| Formula | Symmetry | System | Method | Result | experiment |
|---|---|---|---|---|---|
| CuPt-type GaAs0.5Sb0.5 | - | - | GGA-PBEsol | cell parameter a 4.169 Å; c lattice constant 20.45 Å | - |
| δ′-Ti2N | I41/amd | substitutional Cl impurity at the N site (ClN), 1/10 substitution | GGA-PBEsol | cell parameter a 4.160 Å; c lattice constant 8.814 Å; mean dopant–neighbour distance over the 6 closest atoms 2.237 Å; change in average atomic volume 3.044 % | - |
| PdNiGeSi | P21 | - | r²SCAN | cell parameter a 4.561 Å; cell parameter along the b axis 4.383 Å; c lattice constant 5.686 Å | - |
| SnSi5C4Ge2 | P3m1 | substitutional Ga impurity at the Si site (GaSi) (site 3 of 5), x_Ga = 20% | GGA-PBE | cell parameter a 3.421 Å; c lattice constant 17.68 Å; mean dopant–neighbour distance over the 4 closest atoms 2.084 Å | - |
| Ge4SSeTe2 | Pm | substitutional Bi impurity at the Se site (BiSe), 1/4 substitution | GGA-PBEsol | cell parameter a 4.179 Å; cell parameter along the b axis 4.026 Å; c lattice constant 11.46 Å; mean dopant–neighbour distance over the 6 closest atoms 2.938 Å; change in average atomic volume 0.887 % | - |
| AlBNP | P3m1 | - | GGA-PBE | cell parameter a 3.173 Å; c lattice constant 5.331 Å; crystal density 2.957 g/cm3; mean nearest-neighbour distance 1.777 Å; shortest interatomic distance 1.605 Å | - |
| BiSbTe3 | C2/m | - | r²SCAN+D3(BJ) | cell parameter a 20.95 Å; cell parameter along the b axis 4.333 Å; c lattice constant 7.523 Å; crystal density 6.990 g/cm3; mean nearest-neighbour distance 3.042 Å; lattice parameter β (conventional cell) 96.81 deg | - |
| LiTi2O4 spinel | - | substitutional Cl impurity at the O site (ClO), x_Cl = 6.25% | r²SCAN | cell parameter a 8.489 Å; mean dopant–neighbour distance over the 4 closest atoms 2.433 Å; change in average atomic volume 3.810 % | - |
| CdMgBr2I2 | Pmm2 | substitutional Te impurity at the Br site (TeBr) (next to 2 Cd), x_Te = 25% | PBE+D3(BJ) | cell parameter a 4.177 Å; cell parameter along the b axis 4.307 Å; c lattice constant 12.09 Å; mean dopant–neighbour distance over the 2 closest atoms 2.771 Å; change in average atomic volume 1.341 % | - |
| SnC | R3m | - | GGA-PBE | cell parameter a 3.595 Å; c lattice constant 44.07 Å | - |
| Ga2BP3 | Pm | substitutional Ge impurity at the Ga site (GeGa) (site 4 of 4), 1/8 substitution | GGA-PBE | cell parameter a 6.381 Å; cell parameter along the b axis 3.687 Å; c lattice constant 8.898 Å; mean dopant–neighbour distance over the 4 closest atoms 2.331 Å; change in average atomic volume -0.223 % | - |
| ordered InP0.2As0.8 | R3m | - | r²SCAN | cell parameter a 4.291 Å; c lattice constant 52.55 Å; crystal density 5.378 g/cm3; mean nearest-neighbour distance 2.617 Å; shortest interatomic distance 2.563 Å | - |
| Pb3Sn2S5 | C2/m | - | GGA-PBE | cell parameter a 13.97 Å; cell parameter along the b axis 4.206 Å; c lattice constant 10.32 Å | - |
| In2ScAlN4 | Pm | substitutional O impurity at the N site (ON) (next to 3 In and 1 Sc), x_O = 6.25% | GGA-PBEsol | cell parameter a 5.879 Å; cell parameter along the b axis 3.381 Å; c lattice constant 5.918 Å; mean dopant–neighbour distance over the 4 closest atoms 2.138 Å; change in average atomic volume 0.552 % | - |
| In3Al2As4Sb | Cm | - | GGA-PBEsol | cell parameter a 14.09 Å; cell parameter along the b axis 4.253 Å; c lattice constant 10.37 Å; crystal density 5.030 g/cm3; mean nearest-neighbour distance 2.548 Å; lattice parameter β (conventional cell) 119.4 deg | - |
| Pd5Ni | P-3m1 | substitutional Li impurity at the Pd site (LiPd) (site 1 of 3), 1/20 substitution | GGA-PBE | cell parameter a 2.757 Å; c lattice constant 13.31 Å; mean dopant–neighbour distance over the 12 closest atoms 2.770 Å; change in average atomic volume -0.780 % | - |
| TaAs | I41md | - | GGA-PBE | cell parameter a 3.465 Å; c lattice constant 11.76 Å; crystal density 12.04 g/cm3; mean nearest-neighbour distance 2.624 Å; shortest interatomic distance 2.624 Å | a = 3.435, c = 11.641 Å (body-centred tetragonal NbAs type, literature crystal structure determination) |
| ordered Ge0.5Si2.5N4 | I-4 | substitutional Al impurity at the Si site (AlSi) (site 2 of 2), 1/20 substitution | GGA-PBE | cell parameter a 6.549 Å; c lattice constant 6.616 Å; mean dopant–neighbour distance over the 4 closest atoms 1.887 Å; change in average atomic volume 0.746 % | - |
| covellite CuS | P63/mmc | - | r²SCAN | cell parameter a 3.773 Å; c lattice constant 16.34 Å | a = 3.79, c = 16.38 Å (covellite type (B18)) |
| AsF5 | I4/m | - | PBE+D3(BJ) | cell parameter a 6.534 Å; c lattice constant 3.856 Å; crystal density 3.428 g/cm3; mean nearest-neighbour distance 1.762 Å; average distance from As to its 6 nearest neighbors 1.795 Å | - |
| MgZnO2 | P3m1 | - | GGA-PBE | cell parameter a 3.298 Å; c lattice constant 20.84 Å | - |
| ordered Hf0.5Zr0.5N | P-6m2 | substitutional Ti impurity at the Zr site (TiZr), 1/9 substitution | r²SCAN | cell parameter a 3.147 Å; c lattice constant 5.438 Å; mean dopant–neighbour distance over the 6 closest atoms 2.245 Å; change in average atomic volume -1.038 % | - |
| GaAl2N3 | P3m1 | - | GGA-PBEsol | cell parameter a 3.136 Å; c lattice constant 15.17 Å | - |
| CeMn2Ge2 | I4/mmm | - | GGA-PBEsol | cell parameter a 3.936 Å; c lattice constant 10.67 Å | a = 4.117, c = 10.872 Å (ThCr2Si2-type tetragonal, 4 K, neutron powder diffraction) |
| Ni2B | I4/mcm | N substituting for B, 1 in 8 | r²SCAN | cell parameter a 4.905 Å; c lattice constant 4.280 Å; mean dopant–neighbour distance over the 10 closest atoms 2.153 Å; change in average atomic volume 0.619 % | - |
| ordered Si2.5Ge0.5C2 | Cm | - | r²SCAN | cell parameter a 10.77 Å; cell parameter along the b axis 3.175 Å; c lattice constant 7.999 Å; lattice parameter β (conventional cell) 119.2 deg | - |
| IrPtSi2 | P21/m | substitutional Ga impurity at the Si site (GaSi) (6-fold site), x_Ga = 25% | GGA-PBE | cell parameter a 5.558 Å; cell parameter along the b axis 3.485 Å; c lattice constant 6.283 Å; mean dopant–neighbour distance over the 6 closest atoms 2.562 Å; change in average atomic volume 1.929 % | - |
| WMoN2 | P3m1 | - | GGA-PBEsol | cell parameter a 2.904 Å; c lattice constant 6.315 Å; crystal density 11.08 g/cm3; mean nearest-neighbour distance 1.978 Å; shortest interatomic distance 1.967 Å | - |
| Zr2CSe | R-3m | - | GGA-PBEsol | cell parameter a 3.451 Å; c lattice constant 18.75 Å | - |
| Ga2AlN3 | Immm | C substituting for N (site 2 of 2), 6.67% C | r²SCAN | cell parameter a 2.945 Å; cell parameter along the b axis 4.195 Å; c lattice constant 8.859 Å; mean dopant–neighbour distance over the 6 closest atoms 2.087 Å; change in average atomic volume 0.941 % | - |
| Ta3CrSe8 | - | nanosheet | LDA | cell parameter a 3.392 Å; cell parameter along the b axis 11.60 Å; mean nearest-neighbour distance 2.494 Å; vertical height h between the lowest and highest atoms 3.354 Å; average distance from Se to its 3 nearest neighbors 2.533 Å | - |
| VCoSi | I-4m2 | substitutional Hf impurity at the vanadium site (Hf_V), 1 in every 8, with -1% equibiaxial strain parallel to (001) in the ordered crystal's frame | GGA-PBEsol | cell parameter a 3.753 Å; c lattice constant 5.496 Å; mean dopant–neighbour distance over the 4 closest atoms 2.413 Å; change in average atomic volume 1.656 % | - |